{"compound": "B-doped layered hexagonal Al0.67Sc0.33N (16.7% of cation sites, layers held flat)", "system": "clamped to the wurtzite phase's (0001) plane at +1% biaxial strain, one quasi-random Al24Sc16B8N48 cell", "method": "r²SCAN+rVV10", "remark": "not checked against measurements", "cell parameter a [Å]": 3.250, "lattice parameter c [Å]": 4.690}
{"compound": "polar orthorhombic (space group No. 29, Pca2_1) Hf0.5Zr0.5O2 containing W on 12.5% of cation sites and compensating cation-site vacancies on 6.25% of cation sites", "system": "stress-free, one quasi-random Zr14Hf12W4O64 cell", "method": "r²SCAN+rVV10", "remark": "not checked against measurements; the polar phase is strongly distorted", "cell parameter a [Å]": 5.409, "cell parameter b [Å]": 4.986, "lattice parameter c [Å]": 5.093}
{"compound": "polar orthorhombic (Pca21) ZrO2 with La on 6.25% of the cation sites and compensating vacancies on 1.56% of the O sites", "system": "(001) film at +3% biaxial strain, one quasi-random Zr30La2O63 cell", "method": "DFT (LDA)", "remark": "not checked against measurements", "cell parameter a [Å]": 5.396, "cell parameter b [Å]": 5.193, "lattice parameter c [Å]": 4.979}
{"compound": "gadolinium-doped wurtzite GaN (8.33% of cation sites)", "system": "stress-free, one quasi-random Ga44Gd4N48 cell", "method": "r²SCAN+rVV10", "remark": "not checked against measurements", "cell parameter a [Å]": 3.235, "lattice parameter c [Å]": 5.220}
{"compound": "polar orthorhombic HfO2 (space group 29) with cation-site Y at 12.5% and compensating O vacancies on 3.12% of the O sublattice", "system": "(001) film at 0% biaxial strain, one quasi-random Hf28Y4O62 cell", "method": "DFT (LDA)", "remark": "not checked against measurements", "cell parameter a [Å]": 5.188, "cell parameter b [Å]": 5.016, "lattice parameter c [Å]": 5.062}
{"compound": "ZB Al0.75Sc0.25N:Be (Be on 6.25% of cation sites, compensating V_N on 2.08% of N sites)", "system": "stress-free, one quasi-random Al33Sc12Be3N47 cell", "method": "DFT-r2SCAN", "remark": "not checked against measurements", "cell parameter a [Å]": 4.471}
{"compound": "layered hexagonal Al0.67Sc0.33N (layers constrained to be planar) doped with 18.8% Mg on the cation sublattice and charge-compensated by 6.25% vacancies on the N sublattice", "system": "stress-free, one quasi-random Al23Sc16Mg9N45 cell", "method": "DFT-PBEsol", "remark": "not checked against measurements", "cell parameter a [Å]": 3.514, "lattice parameter c [Å]": 4.277}
{"compound": "wurtzite Al0.75Sc0.25N alloyed with Mg and Hf at 8.33% and 8.33% of the cation sites, respectively", "system": "stress-free, one quasi-random Al28Sc12Hf4Mg4N48 cell", "method": "DFT (LDA)", "remark": "not checked against measurements", "cell parameter a [Å]": 3.284, "lattice parameter c [Å]": 4.901}
{"compound": "rutile-phase TiO2", "system": "(111) film strained 50% of the way to the lattice of WO2, space group C2/c, the ideal rutile cell's axes a ≤ b", "method": "r²SCAN+rVV10", "remark": "not checked against measurements", "lattice parameter along the a axis [Å]": 4.664, "unit-cell edge length b [Å]": 4.664, "c [Å]": 2.936, "unit-cell volume per formula unit (V/Z) [Å^3]": 31.91, "maximum deviation from 90° of the angles between lattice vectors [degrees]": 1.8}
{"compound": "LiPd2Sn", "space_group": "Fm-3m", "method": "RPBE", "remark": "the lattice has imaginary phonons at 295 K in one or more functionals", "unit-cell edge length a [Å]": 6.4125, "experiment": "a = 6.264 Å (diffraction)"}
{"compound": "anatase TiO2 with 1 Sn for Ti in 8 formula units", "system": "(001) film at +2% biaxial strain, space group P-42m, the ideal anatase cell's axes a ≤ b", "method": "DFT (LDA)", "remark": "not checked against measurements", "lattice parameter along the a axis [Å]": 3.833, "unit-cell edge length b [Å]": 3.833, "c [Å]": 9.403, "unit-cell volume per formula unit (V/Z) [Å^3]": 34.54}
{"compound": "wurtzite AlN alloyed with Mg and Ta at 16.7% and 8.33% of the cation sites, respectively", "system": "(0001) film at -1% biaxial strain, one quasi-random Al36Mg8Ta4N48 cell", "method": "DFT (LDA)", "remark": "not checked against measurements", "cell parameter a [Å]": 3.132, "lattice parameter c [Å]": 5.027}
{"compound": "wurtzite AlN alloyed with Mg and Zr at 16.7% and 16.7% of the cation sites, respectively", "system": "(0001) film at +1% biaxial strain, one quasi-random Al32Mg8Zr8N48 cell", "method": "DFT-PBEsol", "remark": "not checked against measurements", "cell parameter a [Å]": 3.283, "lattice parameter c [Å]": 4.973}
{"compound": "B4-type AlN with 50% of its cation sites occupied by Sc, columnar dopant ordering along the c axis", "system": "stress-free, Al24Sc24N48 cell", "method": "DFT (LDA)", "cell parameter a [Å]": 3.409, "lattice parameter c [Å]": 4.534}
{"compound": "LaNi", "space_group": "Cmcm", "system": "axes a < c < b", "method": "RPBE", "unit-cell edge length a [Å]": 3.909, "cell parameter along the b axis [Å]": 11.102, "c [Å]": 4.419, "experiment": "a = 3.907, b = 10.81, c = 4.396 Å (on the paper's own axes)"}
{"compound": "Hf-substituted wurtzite ZnO (cation-site fraction 4.17%) with compensating cation vacancies (cation-site fraction 4.17%)", "system": "stress-free, one quasi-random Zn44Hf2O48 cell", "method": "DFT-HSE06", "remark": "not checked against measurements", "cell parameter a [Å]": 3.271, "lattice parameter c [Å]": 5.181}
{"compound": "polar orthorhombic HfO2 (space group 29) with cation-site Sr at 3.12% and compensating O vacancies on 1.56% of the O sublattice", "system": "(001) film at -3% biaxial strain, one quasi-random Hf31SrO63 cell", "method": "DFT-PBEsol", "remark": "not checked against measurements", "cell parameter a [Å]": 5.083, "cell parameter b [Å]": 4.872, "lattice parameter c [Å]": 5.173}
{"compound": "TiO2 in the rutile structure with Ca on 1 of the Ti sites and H on 2 of the interstitial sites in 16 formula units", "system": "lowest arrangement found, stress-free, space group P1, the ideal rutile cell's axes a ≤ b", "method": "DFT (LDA)", "remark": "not checked against measurements; the rutile cell can't hold a distortion that may lower it", "lattice parameter along the a axis [Å]": 4.506, "unit-cell edge length b [Å]": 4.667, "c [Å]": 2.961, "unit-cell volume per formula unit (V/Z) [Å^3]": 31.12, "maximum deviation from 90° of the angles between lattice vectors [degrees]": 1.3}
{"compound": "ordered Mg0.5Zn0.5Ag", "space_group": "Fm-3m", "method": "DFT-PBEsol", "unit-cell edge length a [Å]": 6.3779, "experiment": "a = 6.452 Å (diffraction)"}
{"compound": "lutetium-doped wurtzite GaN (16.7% of cation sites)", "system": "(0001) film at +3% biaxial strain, one quasi-random Ga40Lu8N48 cell", "method": "DFT-PBEsol", "remark": "not checked against measurements", "cell parameter a [Å]": 3.367, "lattice parameter c [Å]": 5.113}
{"compound": "rock salt AlN with Lu on 41.7% of the cation sites", "system": "stress-free, one quasi-random Al28Lu20N48 cell", "method": "DFT-r2SCAN", "remark": "not checked against measurements", "cell parameter a [Å]": 4.420}
{"compound": "zinc and tungsten co-doped AlN, hexagonal BN-like polymorph with planarity enforced, 25% and 8.33% of cation sites respectively", "system": "stress-free, one quasi-random Al32Zn12W4N48 cell", "method": "DFT-r2SCAN", "remark": "not checked against measurements; an electronic state is unsure", "cell parameter a [Å]": 3.350, "lattice parameter c [Å]": 4.311}
{"compound": "boron-doped wurtzite Al0.67Sc0.33N (8.33% of cation sites)", "system": "stress-free, one quasi-random Al28Sc16B4N48 cell", "method": "DFT-r2SCAN", "remark": "not checked against measurements", "cell parameter a [Å]": 3.247, "lattice parameter c [Å]": 4.942}
{"compound": "erbium-doped wurtzite AlN (50% of cation sites)", "system": "stress-free, one quasi-random Al24Er24N48 cell", "method": "DFT-r2SCAN", "remark": "not checked against measurements", "cell parameter a [Å]": 3.489, "lattice parameter c [Å]": 5.156}